[r2SCAN] AlZn3Ag12 (space group P4/mmm), neutral aluminum on the silver site (AlAg) (site 5 of 5), simulation box of 32 atoms: mean outward shift of the defect site's first shell of neighbours = -0.025 Å, largest shift of a host atom = 0.098 Å
[r2SCAN] Sn4AuPt2, (0001)-oriented film, ca. 9 Å thick, in the ordered crystal's own setting, outermost Sn sites occupied by Ge (remark: doubtful): density of states within about 0.2 eV of the Fermi level = 0.563 states/eV per atom
[HSE06] AlCoSi (space group F-43m), copper-for-cobalt substitution (CuCo), 1-in-8 replacement: density of states within about 0.4 eV of the Fermi level = 0.443 states/eV per atom
[MACE-MPA-0 (machine-learned potential)] NiSeS (001) (space group P2_13), 11.3 Å slab: surface energy = 0.16 J/m2
[PET-OMAD-S+D3(BJ) (machine-learned potential)] Al3As2Sb (space group Pmn2_1): shear modulus (Hill average) = 32.08 GPa, Young's modulus (Hill average) = 82.67 GPa, Poisson's ratio (Hill average) = 0.289, Vickers hardness (empirical estimate) = 4.844 GPa, longitudinal speed of sound in a polycrystal = 5.159 km/s, transverse speed of sound in a polycrystal = 2.812 km/s
[DD-r²SCANH] CuSiO3 (space group Pmma), bismuth-for-silicon substitution (BiSi), 1-in-6 replacement (remark: not the ground state; doubtful): calculated widest gap near the Fermi level = 2.583 eV; vs measured: undoped CuSiO3 (dehydrated dioptase, R-3): band gap = 3.52 eV (powder, 300 K, UV-VIS reflectance)
[r2SCAN] ZnLaCa (110) (space group I4mm), 10.2 Å slab: density of states within about 0.2 eV of the Fermi level = 1.058 states/eV per atom
[r2SCAN] WCs2SBr5 (space group I4mm), arsenic-for-sulfur substitution (AsS), 1-in-4 replacement: lattice constant a = 7.580 Å, lattice constant c = 10.84 Å, mean distance from the doped site to its nearest neighbour = 2.235 Å, change in volume per atom = 0.538 %
[HSE06] Cd5Rh2 (space group Pbam), neutral argon interstitial (Ar(i)), simulation box of 28 atoms: density of states within about 0.4 eV of the Fermi level = 0.285 states/eV per atom
[HSE06] ScSe (space group P-6m2), bromine-for-selenium substitution (BrSe), 1-in-18 replacement: substitution energy = 1.13 eV
[r²SCAN+SOC] Sc4AsTe3 (space group I4/mmm), Br substituting for Te (site 1 of 2), 1 in 12: density of states within about 0.4 eV of the Fermi level = 0.620 states/eV per atom
[r²SCAN-L] In8P5Sb3 (space group P1): calculated gap between filled and empty levels = 0.000 eV
[r²SCAN+rVV10] MnBiAsO5 (space group P-1), Ni substituting for Mn, 1 in 4 (remark: doubtful: it includes the strain energy of another functional's geometry): substitution energy = 1.84 eV
[HSE12s] Zn6S5Te (space group R3): calculated widest gap near the Fermi level = 2.988 eV, calculated gap between filled and empty levels = 2.988 eV
[r²SCAN+SOC] NbZr5BC4 (space group C2/m): density of states within about 0.4 eV of the Fermi level = 0.306 states/eV per atom
[r2SCAN] In8Au2Ir2Ca3Sr (space group Cm): energy of formation = -0.60 eV/atom
[HSE06] ScAsS (100) (space group P4/nmm), 7.3 Å slab: electron affinity = 4.15 eV
[SevenNet-0 (machine-learned potential)] InScLuF7 (space group Immm): energy of formation = -3.56 eV/atom
[PBEsol] Zr2CoNiSb2 (space group Fdd2), Pt substituting for Co, 1 in 4: density of states within about 0.4 eV of the Fermi level = 0.533 states/eV per atom
[MS-PBEl] AgTaHf (space group P4/nmm) (remark: doubtful: it includes the strain energy of another functional's geometry): energy of formation = -0.08 eV/atom
[MACE-MPA-0 (machine-learned potential)] Co2Y7Te2 (space group Imm2): bulk modulus = 60 GPa
[PBEsol] Ti3RhCu2 (space group P4/mmm): volume = 14.1 Å³/atom
[LAK] TaRb2CsS2Se2 (space group Fmm2): mean electron mass = 1.10 m_e
[HSE06+D3] HgNO3I (space group Pnma): calculated band gap = 3.59 eV
[r2SCAN] Al5In3PAs7 (space group Pm): lattice constant a = 7.115 Å, lattice constant b = 4.109 Å, lattice constant c = 13.61 Å
[SevenNet-0 (machine-learned potential)] MnSbO4 (space group P2/c): volume = 11.5 Å³/atom
[HSE06] LaMoO4F (space group C2/m), S substituting for O (site 1 of 3), 1 in 16: calculated widest gap near the Fermi level = 3.961 eV, calculated gap between filled and empty levels = 3.961 eV
[PBEsol] Zr4N (space group Pm-3m), neutral nitrogen vacancy (VN), N-rich environment, 40 atoms per supercell: defect formation energy = 4.15 eV
[optB88-vdW] GaTa4Te2Se2S4 (space group Imm2) (remark: doubtful: the cell and its end members may not have kept one structure): energy of mixing from Ta4GaTe4S4 and Ta4GaSe4S4 in the F-43m structure = 5.590 meV/atom
[HISS] Pt5Pd4 (space group I4/mmm): density of states within about 0.4 eV of the Fermi level = 0.965 states/eV per atom
[SCAN+rVV10] InPt2Y2 (100) (space group P4/mbm), 11.5 Å slab (remark: doubtful): density of states within about 0.2 eV of the Fermi level = 0.550 states/eV per atom
[HSE12s] Zn6AuPt2 (010) (space group C2/m), 7.6 Å slab: calculated band gap = 0.00 eV